Computed values

Ag2Al (Cmmm, orthorhombic) by r²SCAN → V/N 16.5 Å³/atom
wolframite-type manganese molybdate (P2/c, monoclinic) by r²SCAN (remark: not the ground state) → V/N 11.3 Å³/atom [experiment: MnMoO4 (C2/m): volume 14.23 Å³/atom (diffraction)]
PdNiGe2 (P4mm) by r²SCAN → V/N 14.4 Å³/atom
InB6N4As3 (Imm2) by r²SCAN → V/N 10.3 Å³/atom
Zn3Al2S5Se (R3, rhombohedral), +3% biaxial strain parallel to (0001) by HSE06 → V/N 22.5 Å³/atom
Fr3Rb2AgSbP (R3m, rhombohedral) by GGA-PBEsol → V/N 39.7 Å³/atom
Sc2FeGa4Sn2 (I4/mmm, tetragonal), +1.5% biaxial strain parallel to (001) by LDA → V/N 18.2 Å³/atom
V4SnC2Se (P-6m2, hexagonal) by rMS-RPBEl → V/N 12.8 Å³/atom
Sc2Pt8P (P4/mmm, tetragonal) by GGA-PBEsol → V/N 15.3 Å³/atom
ordered Hf0.5Zr0.5B2 (P6/mmm, hexagonal), -2% biaxial strain parallel to (10-10) by HSE06 → V/N 9.7 Å³/atom
LaPdCuZn (R3m, rhombohedral) by HISS+SOC → V/N 20.5 Å³/atom
PtSnSe3 (P1), Cm order by rev-vdW-DF2 → V/N 23.9 Å³/atom
CdAuF5 (P-1, triclinic), -1.5% biaxial strain parallel to (001) by r²SCAN → V/N 15.8 Å³/atom
silver(I) selenide (P-3m1, trigonal) by GGA-PBEsol → V/N 19.5 Å³/atom [experiment: Ag2Se (P212121): volume 19.80 Å³/atom (diffraction)]
Lu4FeCd3 (P4/mmm, tetragonal) by r2SCAN+rVV10 → V/N 21.8 Å³/atom
MgTe (F-43m), at 4.5 GPa by BLYP → V/N 32.0 Å³/atom [experiment: MgTe (P63mc) at ambient pressure: volume 33.00 Å³/atom (diffraction)]